DFT results

crystal & space group & case & measured & method & remark & result \\
\hline
tetragonal CuAgIn$_{5}$Sn & P4mm, no. 99 & pressure: 1 GPa & - & DFT-LDA & doubtful & average DOS within approximately ±0.2 eV of the Fermi level 0.354 states/eV per atom \\
monoclinic Sn$_{2}$GeSi$_{3}$N$_{8}$ & Pm, no. 6 & - & - & DFT (PBE) & doubtful & formation enthalpy -0.3 eV/atom \\
orthorhombic Ga$_{5}$As$_{4}$Sb & Imm2, no. 44 & - & - & DFT (PBEsol) & doubtful: the gap is so narrow that the bands may be crossed or inverted & calculated bandgap 0.0 eV \\
fcc In & - & - & - & PBEsol+D3(BJ) & - & ΔE vs. BCC -15.88 meV per atom \\
Bi2TiAlO6 & P4/mmm & - & - & DFT (PBE) & - & mass density 8.296 g/cm3; mean nearest-neighbor separation 2.074 Å; cell length a 3.895 Å; c-axis lattice parameter 7.768 Å; avg. NN distance at the Ti site (6 neighbors) 1.963 Å \\
TiV2W3N6 & Imm2 & +3% uniaxial strain along [001] & - & DFT (PBE) & - & average DOS within approximately ±0.4 eV of the Fermi level 0.380 states/eV per atom; strain energy 14.59 meV per atom; stress along the uniaxial loading direction (positive for tension) 16.02 GPa \\
rhombohedral HfZrCN & R3m, no. 160 & biaxially strained by -2.4% in the (10$\bar{1}$0) plane & - & CHGNet 0.3.0 (machine-learned potential) & - & volume 12 Å³ per atom \\
tetragonal SrHfSb$_{2}$Te$_{2}$ & P4mm, no. 99 & - & - & DFT (PBE) & without LO-TO splitting & ω$_{max}$(Γ) 147 cm⁻¹ \\
hexagonal Rh$_{5}$B$_{4}$ & P6$_{3}$/mmc, no. 194 & biaxially strained by +2.4% in the (10$\bar{1}$0) plane & - & r2SCAN meta-GGA & - & strain energy 11.58 meV per atom; mean biaxial stress (tension positive) 7.179 GPa \\
tetragonal BaSnO$_{2}$ & P4mm, no. 99 & - & - & DFT (PBEsol) & - & bulk modulus B$_{0}$ 55 GPa \\
triclinic NaMnO$_{2}$ & P$\bar{1}$, no. 2 & - & - & r2SCANh & - & calculated bandgap 3.2 eV \\
ScAlO3 & - & sheet & - & PBEsol+SOC & doubtful & ionization potential 8.0 eV \\
body-centered cubic V & - & pressure: 20 GPa & V (Im-3m) at ambient pressure: band gap = 0 eV (a metal, no gap) & DFT (PBE) & - & calculated bandgap 0.0 eV \\
trigonal Te & P3$_{1}$21, no. 152 & - & - & PBE+D3(BJ) & - & min. optical phonon freq. at Γ (imag. as negative) 81.00 cm⁻¹ \\
PtAu & R-3m & -0.8% biaxial strain in the (0001) plane & - & EAM (force field) & - & strain energy 1.767 meV per atom; mean biaxial stress (tension positive) -2.067 GPa \\
monoclinic PdPtGeSi & Pm, no. 6 & pressure: 2.5 GPa & - & r2SCAN+rVV10+SOC & - & total DOS at the Fermi energy 0.246 states/eV per atom \\